{"compound": "Ga4Pb3O12", "space_group": "P-1, no. 2", "method": "r²SCAN+rVV10", "V/N [Å3/atom]": 11.4}
{"compound": "CdAs2O6", "space_group": "P-31m, no. 162", "method": "AFQMC on cohesion (with the RPA's size correction)", "cohesive energy from auxiliary-field quantum Monte Carlo [eV per atom]": 4.112, "fraction of the cohesive energy due to electron correlation [%]": 56}
{"compound": "MnCoBi2O6", "space_group": "C2/c, no. 15", "method": "PBEsol+DMFT at 600 K", "magnetic-ion share of the DOS at whichever edge of that gap has the smaller share [%]": 8}
{"compound": "Zn3Ni2Sc3", "space_group": "P-62m, no. 189", "method": "r²SCAN", "magnetic moment [μB per atom]": 0.00}
{"compound": "scheelite-type HfGeO4", "system": "pH: 7", "method": "a Pourbaix diagram (r²SCAN, with tabulated energies of ions and oxides)", "energy above the Pourbaix hull at pH = 7 and E = 1.23 V [eV per atom]": 0.00, "dissolved plus gaseous atom fraction on an O- and H-free basis (pH = 7, E = 1.23 V) [%]": 0.00, "volume of oxygen-bearing solid decomposition products relative to the original volume at 1.23 V and pH 7": 0.0}
{"compound": "ordered Ba0.5Sr0.5Y2O4", "space_group": "Pmc2_1, no. 26", "method": "r²SCAN", "formation energy per atom [eV per atom]": -3.60}
{"compound": "CoVNb", "space_group": "Amm2, no. 38", "method": "GGA-PBEsol", "magnetic moment [μB per atom]": 0.00}
{"compound": "brucite Mg(OH)2", "space_group": "P-3m1", "method": "rev-vdW-DF2", "V/N [Å3/atom]": 8.1, "experimental value": "volume 8.15 Å³/atom (diffraction)"}
{"compound": "Ti5O2 (112) surface", "space_group": "C2/c, no. 15", "method": "r²SCAN", "surface formation energy [J m-2]": 1.99}
{"compound": "Ti3O2", "space_group": "R-3c, no. 167", "method": "r²SCAN", "formation energy per atom [eV per atom]": -2.26}
{"compound": "CuGdO2 (01-12) surface", "space_group": "R-3m, no. 166", "method": "r²SCAN", "surface formation energy [J m-2]": 0.74}
{"compound": "Al4TiO8", "space_group": "C2/m", "method": "AFQMC on cohesion (with the RPA's size correction)", "cohesive energy from auxiliary-field quantum Monte Carlo [eV per atom]": 6.45, "fraction of the cohesive energy due to electron correlation [%]": 32}
{"compound": "Rb3Ir2H9", "space_group": "P63/mmc", "method": "r²SCAN", "H2 removal energy averaged over the entire H2 content [eV per molecule]": 1.22, "maximum mass loss as H2 [%]": 1.40}
{"compound": "SrAlSiN3", "space_group": "P21", "method": "r²SCAN+rVV10", "density [g cm⁻³]": 4.21, "energy above the convex hull of competing phases [meV atom⁻¹]": 1, "energy of cohesion [eV per atom]": 5.68, "experimental value": "SrAlSiN3 (orthorhombic, Cmc21): density 4.145 g/cm³ (calculated from X-ray cell)"}
{"compound": "Al3Co4Fe", "space_group": "P4/mmm, no. 123", "method": "r²SCAN", "V/N [Å3/atom]": 11.4}
{"compound": "Ga2CuAsS2", "space_group": "I-4m2, no. 119", "method": "AFQMC on the volume (with the RPA's size correction)", "bulk modulus K calculated with AFQMC [GPa]": 86.4, "V_0 (AFQMC) [Å3/atom]": 19.92, "volume correction ΔV/V from AFQMC [%]": -0.3}